First-principles data

WMoSiN (space group #25) by r2SCAN+rVV10 => computed bandgap 0.00 eV
tungsten disulfide (WS2) (space group #136) by DFT-LDA => density of states within about 0.2 eV of the Fermi energy 0.537 states/eV per atom
CaF2-type cobalt disilicide, (001) plane strained biaxially by +0.75% by GFN1-xTB (tight binding) => lowest optical phonon frequency at Γ (imaginary shown as negative) 296.1 cm^-1
AuAgAl (space group #160), +1.2% [0001]/[11-20] shear strain by DFT (PBE) => density of states within about 0.2 eV of the Fermi energy 0.268 states/eV per atom, ⟨v_F⟩ 10.52 10⁵ m/s, strain energy E_s 0.252 meV atom⁻¹, τ 0.409 GPa
Ga2BAl3N6 (space group #157), biaxially strained by +2% in the (0001) plane, cell otherwise fixed by DFT (PBEsol) => electron effective mass m* 0.27 m0
HfPtSe4 (space group #10) by HSE06 hybrid DFT => computed E_g^dir 1.156 eV
LaBi3O8 (space group Cm), +1.5% biaxial strain in the (100) plane by vdW-DF2 => electron effective mass m* 1.97 m0
CoBN2 (space group P-6m2), on the lattice of FeBN2 by r2SCAN+rVV10 => density of states at the Fermi energy 0.365 states/eV per atom, ⟨v_F⟩ 5.926 10⁵ m/s
ordered Mg0.5Zn0.5Se (space group #156), (0001) plane strained biaxially by +0.8% by LDA (VWN) => computed bandgap 1.43 eV
H2NiO2 (space group #156) by r2SCAN+rVV10 (remark: not the ground state) => E_f -0.89 eV/atom; vs measured: H2NiO2 (P-3m1): formation enthalpy = -129.8 kcal/mol (298 K)
MgZn2O3 (space group #156), P3m1 configuration, 33% heteroatomic pairs by LAK => computed bandgap 1.99 eV; vs measured: MgZn2O3 (alloy, P63mc): band gap = 3.99 eV (film, optical transmission)
Zr2NbCN2 (space group P-3m1) by DFT (PBE) => density 7.303 g/cm³, avg. NN distance r_NN 2.273 Å, unit cell dimension a 3.240 Å, c lattice constant 7.886 Å, ⟨d⟩ from the Nb site to its 6 NNs 2.239 Å
zinc germanium nitride (ZnGeN2) (space group #187), lattice parameters set to ZnSiN2 values by DFT-LDA => density of states within about 0.2 eV of the Fermi energy 0.262 states/eV per atom, ⟨v_F⟩ 4.880 10⁵ m/s
In2GaAlN4 (space group #6), +5.4% [001]/[010] shear strain by TASK => computed E_g^dir 1.661 eV
SrCaTi2O6 (space group #65), lattice parameters set to SrCaZr2O6 values by DFT (PBE) (remark: doubtful) => orientationally averaged effective hole mass (harmonic average) 1.310 m0
Ga2Al2GeO8 (space group #12), under an applied pressure of 6 GPa by DFT (PBEsol) => unit cell dimension a 11.66 Å, lattice constant b 2.933 Å, c lattice constant 9.251 Å, density 5.057 g/cm³, avg. NN distance r_NN 1.829 Å, min. Ge–1NN distance 1.823 Å